Computed values

| crystal | space group | system | theory | remark | result | experimental value |
|---|---|---|---|---|---|---|
| tetragonal Fe2CoMn2 | I4mm | - | DFT-PBEsol | - | formation energy 0.08 eV per atom | - |
| Ag4ClI3 | P3m1 | -1% uniaxial strain along [11-20] | DFT (LDA) | - | reciprocal of the direction-averaged inverse hole effective mass 0.538 m0; energy difference ΔE with respect to the unstrained lattice 0.188 meV per atom; uniaxial stress σ (positive in tension) -0.213 GPa | - |
| tetragonal Ge2CO2 | I-4m2 | - | DFT (LDA) | - | theoretical min. direct gap 1.315 eV | - |
| HfSe2 | - | sheet, +1.6% uniaxial strain in its plane, at right angles to a shortest lattice vector | HSE06@PBE | - | theoretical band gap 1.24 eV | - |
| orthorhombic Cd3SeTe2 | C222 | - | DFT (r2SCAN) | - | theoretical band gap 0.39 eV | - |
| Sr2CrReO6 | Fm-3m | - | DFT (r2SCAN) | - | magnetization M 0.39 μB per atom | Sr2CrReO6 (Fm-3m): saturation moment per atom = 0.129 μB (film, magnetometry) |
| rhombohedral ordered InP0.8As0.2 | R3m | -3% equibiaxial strain in (0001) | PBE+D3 | - | energy difference ΔE with respect to the unstrained lattice 19.87 meV per atom; mean in-plane stress (negative in compression) -4.123 GPa | - |
| monoclinic NbWTi2O8 | Pm | (100) plane strained biaxially by +3.6%, remaining dimensions unchanged | DFT-PBEsol | - | average DOS within approximately ±0.4 eV of the Fermi level 0.499 states/eV per atom; energy difference ΔE with respect to the unstrained lattice 41.19 meV per atom; mean in-plane stress (negative in compression) 15.78 GPa | - |
| PbCl2-type barium chloride | - | (100) plane strained biaxially by +1.5%, remaining dimensions unchanged | HSE06@PBE | - | theoretical min. direct gap 6.433 eV | - |
| monoclinic ordered BiSbSe1.5S0.5Te | Pm | - | LDA (VWN) | - | theoretical band gap 0.44 eV | - |
| ordered Sn0.5Ge0.5S | - | freestanding sheet, with the lattice vectors of SnGeSe2 | DFT-PBE | doubtful | valence band maximum below the vacuum level 5.35 eV | - |
| Sb2SeTe2 | - | freestanding sheet | BLYP | - | valence band maximum below the vacuum level 4.68 eV | - |
| hexagonal ordered Ta0.5Nb0.5C | P-6m2 | - | SevenNet-0 (machine-learned potential) | - | arithmetic mean of the Voigt and Reuss shear moduli 50.40 GPa; Hill Young's modulus EH 141.2 GPa | - |
| tetragonal ordered CdS0.5Se0.5 | P-4m2 | - | LDA (VWN) | - | theoretical band gap 0.49 eV | - |
| nevskite (bismuth monoselenide) | - | +0.5% equibiaxial strain in (0001) | PBE+D3(BJ) | - | volume 29.1 A^3/atom | unstrained BiSe (Fm-3m): volume = 26.87 Å³/atom (diffraction) |
| tetragonal Ba2MnO3F | P4/nmm | - | PBE+U | - | volume 16.2 A^3/atom | - |
| orthorhombic In2GaTe2Se | Immm | - | DFT (LDA) | - | average DOS within approximately ±0.2 eV of the Fermi level 0.347 states/eV per atom | - |
| monoclinic PtPd3Ge2Si2 | Pm | - | DFT (r2SCAN) | - | length of lattice vector a 5.674 Å; lattice parameter b 3.569 Å; unit-cell edge length c 6.151 Å; ρ 9.540 g/cc; nearest-neighbor distance averaged over all atoms 2.450 Å; β (conventional cell) 90.19 deg | - |
| Mn4N | Pm-3m | - | DFT-PBE | doubtful: it includes the strain energy of another functional's geometry | formation energy -0.20 eV per atom | formation enthalpy = -131 kJ/mol, or -0.271 eV/atom (ε, solution calorimetry) |
| rhombohedral ScGaO3 | R3c | with the lattice vectors of ScAlO3 | MACE-MPA-0 (machine-learned potential) | - | compression modulus 247 GPa | - |
| rhombohedral VNbC2 | R-3m | - | DFT (r2SCAN) | - | volume 10.1 A^3/atom | - |
| trigonal Ta2NbGe3 | P-3m1 | - | DFT (LDA) | - | volume 17.2 A^3/atom | - |
| orthorhombic Cr2OSCl2 | Pmm2 | - | DFT (LDA) | - | maximum atom-resolved spin moment 3.205 μ_B | - |
| Ti2CoCu | P4/mmm | +2% uniaxial strain along [100], other dimensions held | DFT-PBE | - | average DOS within approximately ±0.2 eV of the Fermi level 1.185 states/eV per atom; avg. Fermi velocity vF 2.654 10⁵ m/s | - |